Computed values

Crystal  Symmetry  System  Method  Remark  Result  lab value
tetragonal CsO4Br  I41/amd, tetragonal  (001) surface plane, 7.4 Å thick film  HSE12s  -  theoretical band gap Eg 6.47 eV  -
tetragonal ScPd5Zn4  P4/mmm, tetragonal  (110) surface plane, 9.0 Å thick film  SOGGA  doubtful: it includes the strain energy of another functional's geometry  surface formation energy 1.35 J m⁻²  -
tetragonal Fe5Pt2Pd2Ni  P4mm, tetragonal  (110) surface plane, 3.7 Å thick film  HSE12  -  WF 4.68 eV  -
zircon-type YbVO4  -  (100) surface plane, 10.5 Å thick film  DFT (r2SCAN)  doubtful: the reference from which the result counts may be unsound  surface formation energy 0.43 J m⁻²  -
monoclinic Cd2Hg3STe4  Cm, monoclinic  neutral Cd(Hg) (site 2 of 3), 30-atom supercell, referenced to the pure elements  DFT (PBEsol)  doubtful: it includes the strain energy of another functional's geometry  E_f -0.44 eV  -
trigonal HgZn2S2Te  P3m1, trigonal  Sb(Te) (next to 4 Zn), 1 out of 8  DFT (r2SCAN)  -  length of lattice vector a 4.060 Å; c-axis lattice parameter 20.50 Å; ⟨dNN⟩ (dopant site, 4-fold coordination) 2.551 Å; atomic volume change ΔΩ/Ω0 -0.298 %  -
tetragonal AgGa6Sn  P4/mmm, tetragonal  neutral Ga(Ag), 32-atom supercell, referenced to the pure elements  DFT (r2SCAN)  doubtful  E_f -0.09 eV  -
monoclinic Ge5Si  P21, monoclinic  (100) surface plane, H-capped slab of thickness 11.8 Å  hybrid DFT (HSE06)  -  EA 3.64 eV  -
tetragonal Ru3Mo3Ni2  P4mm, tetragonal  -  hybrid DFT (HSE06)  -  theoretical band gap Eg 0.00 eV  -
triclinic NbMo3Se7Te  P1, triclinic  W(Mo) (next to 5 Se and 1 Te), 1 out of 6  r2SCAN+D3(BJ)  -  near-Fermi-level density of states (DOS, window half-width ≈ 0.4 eV) 0.356 states/eV per atom  -
monoclinic AlB5N6  C2, monoclinic  (100) surface plane, 7.9 Å thick film  hybrid DFT (HSE06)  -  EA 4.22 eV  -
orthorhombic FeSeO4  Pmn21, orthorhombic  (100) surface plane, 11.9 Å thick film  r2SCAN+rVV10  not the ground state  EA 4.62 eV  -
tetragonal ordered PdIn0.75Al0.25  P4/mmm, tetragonal  (110) surface plane, 6.6 Å thick film  DFT (r2SCAN)  -  surface formation energy 1.00 J m⁻²  -
Pd2NiSb6  P-31m  (10-10) surface, 22.9 Å film  DFT (PBEsol)  -  WF 4.64 eV  -
Mn2Rh3Sb  P-3m1  -  DFT (r2SCAN)  -  near-Fermi-level density of states (DOS, window half-width ≈ 0.2 eV) 0.261 states/eV per atom; spin polarisation near the Fermi level 81.97 %; polycrystalline shear modulus in the Voigt-Reuss-Hill approximation 78.50 GPa; VRH Young's modulus 206.4 GPa; stiffness matrix element C11 309.8 GPa; stiffness matrix element C12 131.5 GPa  -
YBO2Se  Cmc21  -  hybrid DFT (HSE06)  -  theoretical largest energy gap near the Fermi level 3.308 eV; theoretical highest occupied to lowest unoccupied eigenvalue gap 3.308 eV  band gap = 3.45 eV (optical)
Ac  Fm-3m  -  DFT (r2SCAN)  -  volume 46.1 Å³ per atom  -
tetragonal MgIn5Se8  I-4m2, tetragonal  neutral C(i), 28 atoms per supercell  r2SCAN+SOC  -  near-Fermi-level density of states (DOS, window half-width ≈ 0.4 eV) 0.098 states/eV per atom  -
MgCdSSe  Pm  neutral Cd vacancy (next to 1 S and 3 Se), 32-atom cell  hybrid DFT (HSE06)  -  average outward movement of the atoms coordinating the defect site -0.370 Å; maximum displacement of a host atom from its unrelaxed position 0.895 Å  -
tetragonal MnFe4Ni5  P4/m, tetragonal  (110) surface plane, 15.6 Å thick film  MEAM (force field)  -  surface formation energy 2.20 J m⁻²  -
orthorhombic TaPtSe5  Cmcm, orthorhombic  -  N12-SX  -  near-Fermi-level density of states (DOS, window half-width ≈ 0.4 eV) 0.180 states/eV per atom  -
Sr2CuO2ClI  I4mm  neutral I vacancy, 35-atom cell  DFT (r2SCAN)  -  near-Fermi-level density of states (DOS, window half-width ≈ 0.4 eV) 0.100 states/eV per atom  -
orthorhombic YScNi2Zn  Imm2, orthorhombic  (100) surface plane, 10.3 Å thick film  hybrid DFT (HSE06)  doubtful: it includes the strain energy of another functional's geometry  surface formation energy 1.49 J m⁻²  -
orthorhombic In2S3  Pbam, orthorhombic  atomically thin sheet, 1L  DFT (LDA)  -  EA 4.63 eV  -